{"formula": "C1 Mg1 N1 Ta1", "sg": "P4/mmm, No. 123", "xc": "DFT (r2SCAN)", "mean atomic volume [A^3/atom]": 10.6}
{"formula": "(0 1 0)-oriented Al5 Ga2 N6 O2 Rb1 surface", "sg": "Cmc2_1, No. 36", "xc": "band alignment in G0W0 (on r2SCAN's bands)", "E_vac − E_VBM (G0W0, lowest-energy surface) [eV]": 2.50, "G0W0 electron affinity [eV]": -2.65}
{"formula": "Ga2AlN3", "sg": "Cmc21", "xc": "hybrid DFT (HSE06)", "calculated smallest direct gap [eV]": 3.94, "experiment": "Ga2AlN3 (alloy, P63mc): band gap = 4.09 eV (film, photoluminescence peak)"}
{"formula": "CeUSb2", "sg": "P-3m1", "xc": "DFT (r2SCAN)", "mean atomic volume [A^3/atom]": 33.7}
{"formula": "Cu1 P1 S1", "sg": "Pbcn, No. 60", "xc": "DFT (r2SCAN)", "net spin moment [μB per atom]": 0.00}
{"formula": "Al1 Ni5 P1", "sg": "P4/mmm, No. 123", "xc": "DFT (LDA)", "theoretical density [g/cm^3]": 7.73, "total density of states (TDOS) at EF [per eV per atom]": 0.15}
{"formula": "Ge1 H1 Pt1 Y2", "sg": "Amm2, No. 38", "xc": "DFT (r2SCAN)", "formation energy [eV atom⁻¹]": -0.94}
{"formula": "CsScTe4", "sg": "P4/nbm", "case": "(001) surface", "xc": "r2SCAN+rVV10", "E_vac − E_VBM [eV]": 0.83}
{"formula": "BaAlC", "sg": "R-3m", "case": "(01-12) surface", "xc": "r2SCAN+rVV10", "work function φ [eV]": 2.76}
{"formula": "ramsdellite-type TiO2", "xc": "hybrid DFT (HSE06)", "formation energy [eV atom⁻¹]": -3.15, "experiment": "TiO2 (rutile, P42/mnm): formation enthalpy = -218 kcal/mol (298 K)"}
{"formula": "Au1 Sb1 Tl1", "sg": "Pna2_1, No. 33", "xc": "r2SCAN+rVV10", "formation energy [eV atom⁻¹]": -0.10}
{"formula": "Cu1 Pb1 Sm1", "sg": "P6_3mc, No. 186", "xc": "DFT (r2SCAN)", "incompressibility [GPa]": 75}
{"formula": "Cu2TaPdTe4", "sg": "P-42m", "xc": "DFT (r2SCAN)", "rigidity modulus [GPa]": 8, "E-modulus [GPa]": 21}
{"formula": "(0 1 2)-oriented Ca1 Cu1 Li1 Si1 surface", "sg": "Pmmn, No. 59", "xc": "DFT (r2SCAN)", "remark": "perhaps lowered by a distortion", "surface energy σ [J/m2]": 0.70}
{"formula": "Co3 Cu4", "sg": "I4/mmm, No. 139", "xc": "DFT (r2SCAN)", "rigidity modulus [GPa]": 73, "E-modulus [GPa]": 194}
{"formula": "Zr2Co5AlB2", "sg": "P4/mbm", "xc": "DFT (r2SCAN)", "rigidity modulus [GPa]": 120, "E-modulus [GPa]": 300}